Within HSE06, tetragonal Ag5Sn2 (space group P4/mmm) is found to have a computed electronic band gap of 0.00 eV. monoclinic ordered CuIn0.5Ga0.5SeTe (space group C2) (-3% (001) biaxial strain) was studied in r2SCAN, where its computed electronic band gap equals 0.26 eV. When GeMgP2 (sphalerite, F-43m) is measured, the band gap is 2.0 eV. chalcopyrite GeMgP2 was studied in HSE12, where its computed electronic band gap equals 2.34 eV. CuGaW2O6 (space group R3) (+1.6% biaxial strain in the (0001) plane) was studied in AM05, where its computed electronic band gap equals 0.00 eV. Within PBEsol+DMFT, monoclinic AgAl3Ti2 (space group P2/m) is found to have a computed electronic band gap of 0.00 eV. When AlGaO3 (alloy, R-3c) is measured, the band gap is 6.45 eV (film, XPS energy-loss onset). Within M06-2X, rhombohedral AlGaO3 (space group R3m) (at p = 1 GPa) is found to have a computed electronic band gap of 8.07 eV. Within HSE06, rhombohedral Al6Si5 (space group R-3c) is found to have a computed electronic band gap of 1.00 eV. Within HSE06, triclinic CdMg5S2Se2Te2 (space group P1) is found to have a computed electronic band gap of 2.59 eV. Na2TeF6 (space group P-31m) was studied in HSE06, where its computed electronic band gap equals 5.42 eV. orthorhombic ordered AlP0.4As0.4Sb0.2 (space group Imm2) (at p = 2 GPa) was studied in HSE06, where its computed electronic band gap equals 1.50 eV. orthorhombic Pd2TaV2 (space group Fmmm) was studied in HSE06, where its computed electronic band gap equals 0.00 eV. orthorhombic AgNa2RbSSe (space group Imm2) was studied in vdW-DF2, where its computed electronic band gap equals 0.44 eV.